Calculated properties

MoS₄Se₂V₂ in P3m1, No. 156 was studied in r²SCAN+rVV10 (remark: has imaginary modes; without LO-TO splitting), where its highest zone-center phonon frequency equals 435 cm-1. MgO₆Ti₂Zn in R3, No. 146 was studied in DFT-r2SCAN (remark: without LO-TO splitting), where its highest zone-center phonon frequency equals 710 cm-1. Se₄Ti₃ in C2/m, No. 12 was studied in DFT-r2SCAN (remark: has imaginary modes; without LO-TO splitting), where its highest zone-center phonon frequency equals 303 cm-1. AgF₄Hg in I4/mcm, No. 140 was studied in DFT-r2SCAN (remark: without LO-TO splitting), where its highest zone-center phonon frequency equals 432 cm-1. Within DFT-r2SCAN, H₄La₂S in R3̄m, No. 166 (remark: without LO-TO splitting) is found to have a highest zone-center phonon frequency of 1108 cm-1. CoO₁₂V₅ in P1, No. 1 was studied in r²SCAN+U (remark: without LO-TO splitting), where its highest zone-center phonon frequency equals 937 cm-1. O₈Sr₃Ta₂ in R3̄m, No. 166 was studied in DFT-r2SCAN (remark: has imaginary modes; without LO-TO splitting), where its highest zone-center phonon frequency equals 902 cm-1. Within DFT-r2SCAN, Ag₂GeO₆Sc₂ in C2/m, No. 12 (remark: without LO-TO splitting) is found to have a highest zone-center phonon frequency of 641 cm-1. Within DFT-r2SCAN, CeMg2Si2-type As₂BaPd₂ (remark: without LO-TO splitting) is found to have a highest zone-center phonon frequency of 216 cm-1. Li4Ga3Si3O12Cl in P-43n was studied in DFT-r2SCAN (remark: without LO-TO splitting), where its highest zone-center phonon frequency equals 1019 cm-1. Within DFT-r2SCAN, Ba2PtHfO6 in Fm-3m (remark: without LO-TO splitting) is found to have a highest zone-center phonon frequency of 787 cm-1. AgAlGe₂O₆ in C2/c, No. 15 was studied in DFT-r2SCAN (remark: without LO-TO splitting), where its highest zone-center phonon frequency equals 990 cm-1. Measurements on Fe2O6Te (P42/mnm) find a highest zone-centre phonon of 785 cm⁻¹ (inverse trirutile, ceramic, Raman spectroscopy). trirutile Fe₂O₆Te was studied in r²SCAN+U (remark: without LO-TO splitting), where its highest zone-center phonon frequency equals 762 cm-1. BiCa₂MnO₆ in Cmc2₁, No. 36 was studied in r²SCAN+U (remark: without LO-TO splitting), where its highest zone-center phonon frequency equals 808 cm-1. BaMg₃O₁₄P₄ in P2₁/c, No. 14 was studied in DFT-r2SCAN (remark: without LO-TO splitting), where its highest zone-center phonon frequency equals 1233 cm-1. Within DFT-r2SCAN, AsAuOS in P2₁, No. 4 (remark: without LO-TO splitting) is found to have a highest zone-center phonon frequency of 812 cm-1.